wurtzite CdS, at 3 GPa by PBE → atomic volume 25 Å³ per atom [experiment: CdS (P63mc) at ambient pressure: volume = 25.12 Å³/atom (diffraction)]
Ti5Sn3 [P63/mcm] by PBE → atomic volume 19 Å³ per atom [experiment: volume = 19.13 Å³/atom (diffraction)]
Sn2GeSiO8 [Cmm2, orthorhombic], -4.5% uniaxial strain along [001] by PBE+D3(BJ) → atomic volume 10 Å³ per atom
Ca2MnVO6 [P4/mmm, tetragonal] by PBE → atomic volume 11 Å³ per atom
BeMnN2 [P63/mmc, hexagonal] by MACE-MPA-0 (machine-learned potential) → atomic volume 7 Å³ per atom
AlCu [P4/mmm, tetragonal] by PBEsol → atomic volume 13 Å³ per atom [experiment: AlCu (C2/m): volume = 14.03 Å³/atom (diffraction)]
WMoSSe3 [P3m1] by r2SCAN+rVV10 → atomic volume 20 Å³ per atom
ordered PbS0.2Te0.8 [I4/mmm, tetragonal], +2% biaxial strain in the (001) plane by AM05 → atomic volume 34 Å³ per atom
PtNiCu2Al4 [Pmmm, orthorhombic], -2% biaxial strain in the (001) plane by PET-OMat-S (machine-learned potential) → atomic volume 13 Å³ per atom
LiLaHfTiO6 [F-43m, cubic] by PBEsol → atomic volume 12 Å³ per atom
Fe2Co3Au3 [Pmmm], at 4 GPa by PBE → atomic volume 14 Å³ per atom
La2CrO6 [I-42m, tetragonal] by PET-OMAD-S (machine-learned potential) → atomic volume 16 Å³ per atom [experiment: La2CrO6 (C2/c): volume = 14.26 Å³/atom (diffraction)]
Sn2SiC2 [R3m, rhombohedral] by PET-MAD-S 1.6 (machine-learned potential) → atomic volume 18 Å³ per atom
CoAg3 [P-6m2, hexagonal], +2% biaxial strain in the (0001) plane by EAM (force field) → atomic volume 16 Å³ per atom
Cd2CuGeO4 [Cm, monoclinic] by PBEsol → atomic volume 14 Å³ per atom
Bi2Se3 [Pnma, orthorhombic], -3% biaxial strain in the (010) plane by PET-OMat-S+D3(BJ) (machine-learned potential) → atomic volume 26 Å³ per atom [experiment: unstrained Bi2Se3 (Pnma): volume = 28.11 Å³/atom (diffraction)]
ordered AlP0.5As0.5 [R3m, rhombohedral] by SevenNet-0+D3(BJ) (machine-learned potential) → atomic volume 21 Å³ per atom
PtS2 [P-3m1, trigonal], +0.8% biaxial strain in the (0001) plane by PBE+D3(BJ) → atomic volume 17 Å³ per atom [experiment: unstrained PtS2 (P-3m1): volume = 18.26 Å³/atom (diffraction)]
Ba3PdMnO6 [R-3c, rhombohedral] by PBE+U → atomic volume 16 Å³ per atom
Ni2Al [P-3m1, trigonal] by PBEsol → atomic volume 11 Å³ per atom
TlInSe2 [I4/mcm, tetragonal] by LDA → atomic volume 26 Å³ per atom [experiment: volume = 27.77 Å³/atom (diffraction)]
BaMnWSiO6 [F-43m, cubic] by CHGNet 0.3.0 (machine-learned potential) → atomic volume 14 Å³ per atom
SnBr4 [P21/c, monoclinic], at 4 GPa by PET-OMAD-S+D3(BJ) (machine-learned potential) → atomic volume 27 Å³ per atom [experiment: SnBr4 (P21/c) at ambient pressure: volume = 38.96 Å³/atom (diffraction)]
ordered InP0.5As0.5 [Cm, monoclinic] by PBEsol → atomic volume 27 Å³ per atom